## t-zirconium dioxide, -3.6% biaxial (110) strain at constant perpendicular cell length
mBJ results
CBM effective mass: 0.95 mₑ

## PTO in P4mm
DFT-PBEsol results
average volume per atom: 12.5 A^3/atom
experiment: volume 12.68 Å³/atom (298 K, diffraction)

## Ge5Si11 in Pm, +1% biaxial strain in the (001) plane, other dimensions held
PBE+rVV10L results
CBM effective mass: 0.27 mₑ

## Hf1 Mo1 Se6 Zr1, sheet
DFT (LDA) results
remark: doubtful: it includes the strain energy of another functional's geometry
formation energy from the elements: -0.89 eV per atom

## ordered W0.5Mo0.5SSe in Cm, [010]–[001] shear strain: +3.6%
PBE+D3(BJ) results
average nearest-neighbor distance: 2.434 Å
shortest center-to-vertex distance in the S coordination polyhedron: 2.393 Å
longest S bond length in the first coordination shell: 2.422 Å

## ordered In0.75Ga0.25N in C2/m
DFT-PBEsol results
remark: doubtful: the gap is so narrow that the bands may be inverted
hole eff. mass (directional harmonic avg.): 0.568 mₑ

## NiAs-type SnCu, under 9 GPa
DFT-PBEsol results
D(E) averaged from about 0.2 eV below to about 0.2 eV above EF: 0.302 states/eV per atom
average band velocity magnitude at EF: 11.74 10⁵ m/s
Drude plasma energy ħω_p averaged over directions: 8.398 eV
ħω_p,ab: 8.747 eV
free-carrier plasma energy in the c direction: 7.652 eV
directionally averaged resistivity–mean free path product: 8.998 10⁻¹⁶ Ω m²

## ordered In0.4Ga0.6Sb in I-4m2, +2.4% biaxial (001) strain at constant perpendicular cell length
DFT-PBEsol results
⟨σ∥⟩ (tension positive): 2.266 GPa